DFT results

compound  symmetry  system  functional  volume per atom [Å³ per atom]  measured
Mg2BeHgZn2Te6  C2, no. 5  -  DFT (PBEsol)  29.5  -
lanthanum indium oxide (LaInO3)  P63/mmc, no. 194  -  vdW-DF3-opt1  15.6  LaInO3 (Pnma): volume = 13.97 Å³/atom (295 K, diffraction)
HfZrTi2Ta4Ge4  Amm2, no. 38  -  DFT (PBEsol)  17.4  -
Mg-In-Sc-Ni compound Mg3InSc4Ni2  Amm2, no. 38  -  r2SCAN meta-GGA  19.8  -
ordered ScSb0.2P0.8  Immm, no. 71  -  HSE12s  20.0  -
gallium aluminum nitride (GaAl2N3)  Immm, no. 71  -  DFT-LDA  8.5  -
CsClF6  R-3m, no. 166  under uniaxial strain of +2% in the [11-20] direction  SCAN+rVV10  16.7  -
Be2Ta  P6/mmm  -  LAK  11.6  -
Nb2TaRh  P4/mmm  -  MS1  16.7  -
SiGeTe2I2  P-1, no. 2  -  r2SCAN+D3(BJ)  36.2  -
strontium copper arsenide (SrCuAs)  P-6m2, no. 187  -  BEEF-vdW  23.4  -
CaRhCoP2  I-4m2  -  SevenNet-0 (machine-learned potential)  15.1  -
rock-salt CdS  -  under uniaxial strain of -0.5% in the [110] direction  PET-MAD-S 1.6+D3(BJ) (machine-learned potential)  19.8  unstrained CdS (F-43m): volume = 24.81 Å³/atom (diffraction)
B3P2Sb  P3m1, no. 156  (0001) biaxial strain, ε = -1%  DFT (PBEsol)  13.3  -
B3 ZnO  -  under uniaxial strain of -0.8% in the [110] direction  r2SCAN meta-GGA  11.8  unstrained ZnO (P63mc): volume = 11.80 Å³/atom (diffraction)
L12 Fe3Ga  -  -  r2SCAN+rVV10  12.0  volume = 12.45 Å³/atom (diffraction)